DFT results

According to PET-OMAD-S (machine-learned potential), Cu3Au2Sn (C2/m) (-3% biaxial strain in the (010) plane) has a volume of 15.1 Å³/atom.
At the PET-MAD-S 1.6 (machine-learned potential) level, NbVC (I4̄2d) shows a bulk modulus of 246 GPa.
At the PBEsol level, Zn₃STe₂ (P3m1) shows a lowest optical phonon at the zone centre (negative if imaginary) of 37.82 cm⁻¹, a mean lattice thermal conductivity at 300 K of 7.664 W/(m K), a lattice thermal conductivity across the c axis at 300 K of 7.609 W/(m K), a lattice thermal conductivity along the c axis at 300 K of 7.774 W/(m K) and a mean lattice thermal conductivity at 300 K with a single isotope of each element of 7.890 W/(m K).
According to HSE06, Sc2TaNbO8 (P-1) has a theoretical band gap of 3.85 eV.
According to LDA, Rb₂Cd₂H₄ClF (I4/mmm) has a volume of 16.8 Å³/atom.
At the PET-OMat-S (machine-learned potential) level, Sr₂TiGeO₆ (Fm3̄m) shows a shear modulus (Hill average) of 107.6 GPa, a Young's modulus (Hill average) of 266.0 GPa, an elastic constant C11 of 291.0 GPa, an elastic constant C12 of 106.4 GPa, an elastic constant C44 of 119.2 GPa and a Poisson's ratio (Hill average) of 0.236.
According to r²SCAN, NbTi₃C₄ (Cmmm) has an electron-phonon coupling constant λ of 0.413 and an electrons' mean free path at 300 K of 8.478 nm.
At the PBEsol level, BaPdTe (P-6m2) shows an energy of formation of -1.20 eV/atom.
At the HSE06 level, Y4P3Sb (Cmmm) (on the lattice of Y4As3Sb) shows a theoretical band gap of 0.00 eV.
At the r²SCAN+rVV10 level, Lu₃AgO₆ (P1̄) (remark: doubtful) shows a hole mass (harmonic mean over directions) of 1.476 m_e.
According to HSE06, Si5C3 (Amm2) (at 16 GPa) has a density of states within about 0.2 eV of the Fermi level of 0.233 states/eV per atom.
According to PBEsol, Zn6SeS5 (P31m) has a highest zone-centre vibration of the computed cell of 332.4 cm⁻¹ and an energy of mixing from ZnS and ZnSe in the P63mc structure of 3.502 meV/atom.
According to LAK, Ba₂NiPt₂ (P3̄m1) has a density of states within about 0.4 eV of the Fermi level of 0.770 states/eV per atom.
According to MACE-MPA-0 (machine-learned potential), Ba₂Au₃ (R3̄m) has a volume of 33.5 Å³/atom.
At the PBEsol level, SrSnN₂ (I4̄2d) (on the lattice of CaSnN2) shows a lowest optical phonon at the zone centre (negative if imaginary) of 129.9 cm⁻¹.
Experiment gives AlPS4 (P222) a volume of 23.99 Å³/atom (diffraction). According to r²SCAN+rVV10, aluminum thiophosphate (AlPS₄) (I4̄) has a volume of 22.0 Å³/atom.
At the HSE06 level, HfTi₂Cu₃ (P3̄m1) (on the lattice of HfTi2Zn3) shows a density of states within about 0.2 eV of the Fermi level of 0.436 states/eV per atom, a spin polarisation near the Fermi level of -9.85 % and a largest spin moment on one atom of 1.106 μB.
At the HSE06 level, MgRuNiAl (F4̄3m) (remark: without LO-TO splitting) shows a top optical phonon of 356 cm-1.
According to r²SCAN, La₂CoRhSi₆ (Amm2) has a density of states within about 0.4 eV of the Fermi level of 0.334 states/eV per atom, a highest zone-centre vibration of the computed cell of 382.8 cm⁻¹ and an energy of mixing from LaCoSi3 and LaRhSi3 in the I4mm structure of -2.349 meV/atom.
At the rVV10 level, In₃Ga₅Se₅S₃ (P3m1) (at 2 GPa) shows a volume of 24.8 Å³/atom.
At the r²SCAN level, K₃RbSn₂As₄ (Cm) shows an energy of formation of -0.54 eV/atom.
According to PBEsol, TaPdCu (P-6m2) has a density of states within about 0.2 eV of the Fermi level of 0.678 states/eV per atom, a mean Fermi velocity of 4.777 10⁵ m/s, a shear modulus (Hill average) of 73.75 GPa, a Young's modulus (Hill average) of 198.5 GPa, an elastic constant C11 of 345.9 GPa and an elastic constant C12 of 196.3 GPa.
Experimentally, LaNbO4 (monoclinic fergusonite, C2/c) has a band gap of 4.35 eV (powder, UV-vis diffuse reflectance). According to HSE06, lanthanum niobate (LaNbO₄) (Cmc2₁) has a theoretical band gap of 4.42 eV.
Experimentally, unstrained RuAl (Pm-3m) has a volume of 13.39 Å³/atom (diffraction). According to r²SCAN, B2 ruthenium aluminide (Pm3̄m) (-0.75% biaxial strain in the (110) plane) has a volume of 13.1 Å³/atom.